First-principles data

compound	space group	system	experiment	functional	computed smallest direct gap [eV]
GaAlO3	Cm	-1.5% uniaxial strain along [001]	GaAlO3 (alloy, R-3c): band gap 6.45 eV (film, XPS energy-loss onset)	HSE06@PBE	5.127